Simulation summary

GGA-PBE predicts that Bi7As3 in Cm (-3% biaxial strain in the (010) plane, other dimensions held) (remark: doubtful) has a density of states within about 0.2 eV of the Fermi energy of 0.148 states/eV per atom.
In experiments on SnO2 (P42/mnm), the volume is 11.91 Å³/atom (diffraction). GGA-PBEsol gives SnO₂ in Fd3̄m a cell volume per atom of 15 Å3/atom.
PET-OMat-S (machine-learned potential) predicts that hexagonal ZrRuP has a formation energy from the elements of -1.1 eV per atom.
As measured, unstrained CuGaO2 (rhombohedral delafossite, R-3m) has a highest zone-centre phonon of 729 cm⁻¹ (Raman spectroscopy). GGA-PBEsol predicts that CuGaO2 in Pna21 (-1.5% biaxial strain in the (100) plane, other dimensions held) (remark: without LO-TO splitting) has an ω_max(Γ) of 690 cm⁻¹.
DFT-LDA predicts that Sn₂Ge₂SeSTe₂ in Pm (-3% biaxial strain in the (001) plane) has a cell volume per atom of 24 Å3/atom.
GGA-PBEsol predicts that Hf₃TiAl₂C₂ in P6̄m2 has a formation energy from the elements of -0.7 eV per atom.
PET-OMAD-S (machine-learned potential) gives Cd₂Zn₂S₃Se in P3m1 a formation energy from the elements of -0.7 eV per atom.
SevenNet-l3i5+D3(BJ) (machine-learned potential) gives InGa₂As₃ in P6₃mc a formation energy from the elements of -0.2 eV per atom.
GGA-PBEsol gives RhCoIr₂ in C2/m (remark: not the ground state) an average distance from the Ir site to its 12 nearest neighbors of 2.649 Å.
GGA-PBE predicts that YSc2InN4 in I-4m2 (+2.4% biaxial strain in the (110) plane, other dimensions held) has a direction-averaged in-plane stress σ_ip (positive for tension) of 9.206 GPa.
PET-OMat-S (machine-learned potential) predicts that Ca₂TiCoO₆ in P4/mmm has a K_0 of 153 GPa.
GGA-PBE predicts that tetragonal PbTiO₃ in P4mm (+0.75% uniaxial strain along [110]) has an E_strained − E_unstrained of 0.401 meV atom⁻¹ and a uniaxial stress (tension positive) of 1.231 GPa.